{"formula": "Sr2HfMoO6", "sg": "P2_1/c", "xc": "r2SCAN+U", "Sr phonon band center [cm⁻¹]": 128, "Hf phonon band center [cm⁻¹]": 169, "Mo phonon band center [cm⁻¹]": 256, "O phonon band center [cm⁻¹]": 400}
{"formula": "δ-CsPbI3", "sg": "Pnma", "xc": "r2SCAN+rVV10", "Cs phonon band center [cm⁻¹]": 51, "Pb phonon band center [cm⁻¹]": 59, "I phonon band center [cm⁻¹]": 64}
{"formula": "Ag2MnSnSe4", "sg": "Pmn2_1", "xc": "r2SCAN+rVV10", "Ag phonon band center [cm⁻¹]": 74, "Mn phonon band center [cm⁻¹]": 157, "Sn phonon band center [cm⁻¹]": 139, "Se phonon band center [cm⁻¹]": 143}
{"formula": "Cu2ZnMnTe4", "sg": "I-42m", "xc": "r2SCAN+rVV10", "Cu phonon band center [cm⁻¹]": 138, "Zn phonon band center [cm⁻¹]": 134, "Mn phonon band center [cm⁻¹]": 170, "Te phonon band center [cm⁻¹]": 106}
{"formula": "Ni3(AsO4)2", "sg": "P-1", "xc": "r2SCAN+U", "Ni phonon band center [cm⁻¹]": 206, "As phonon band center [cm⁻¹]": 326, "O phonon band center [cm⁻¹]": 482}
{"formula": "Mg3BiN", "sg": "Pm-3m", "xc": "DFT-r2SCAN", "Mg phonon band center [cm⁻¹]": 237, "Bi phonon band center [cm⁻¹]": 88, "N phonon band center [cm⁻¹]": 402}
{"formula": "BaAgBi", "sg": "P6_3/mmc", "xc": "r2SCAN+rVV10", "centroid of the phonon DOS [cm⁻¹]": 79, "Debye temperature θD from the average phonon frequency [K]": 151, "largest phonon DOS gap [cm⁻¹]": 0, "phonon zero-point energy EZP [meV per atom]": 14.6, "constant-volume specific heat capacity at 298 K [J/g·K]": 0.162, "experiment": "Debye temperature = 173 K (single crystal, calorimetric, low-temperature Cp/T fit with T^3 and T^5 terms)"}
{"formula": "ordered Mg0.5Zn0.5SiP2", "sg": "I-4", "xc": "DFT-r2SCAN", "Mg phonon band center [cm⁻¹]": 265, "Zn phonon band center [cm⁻¹]": 142, "Si phonon band center [cm⁻¹]": 353, "P phonon band center [cm⁻¹]": 305}
{"formula": "Sr2Cu2S3", "sg": "C2/m", "xc": "DFT-r2SCAN", "Sr phonon band center [cm⁻¹]": 120, "Cu phonon band center [cm⁻¹]": 115, "S phonon band center [cm⁻¹]": 228}
{"formula": "BaGaF5", "sg": "P212121", "xc": "DFT-r2SCAN", "Ba phonon band center [cm⁻¹]": 96, "Ga phonon band center [cm⁻¹]": 261, "F phonon band center [cm⁻¹]": 294}
{"formula": "ordered Hg0.2Cd0.8Se", "sg": "R3m", "xc": "r2SCAN+rVV10", "Hg phonon band center [cm⁻¹]": 58, "Cd phonon band center [cm⁻¹]": 99, "Se phonon band center [cm⁻¹]": 146}
{"formula": "NaInW2O8", "sg": "P2/c", "xc": "DFT-r2SCAN", "Na phonon band center [cm⁻¹]": 196, "In phonon band center [cm⁻¹]": 169, "W phonon band center [cm⁻¹]": 193, "O phonon band center [cm⁻¹]": 473}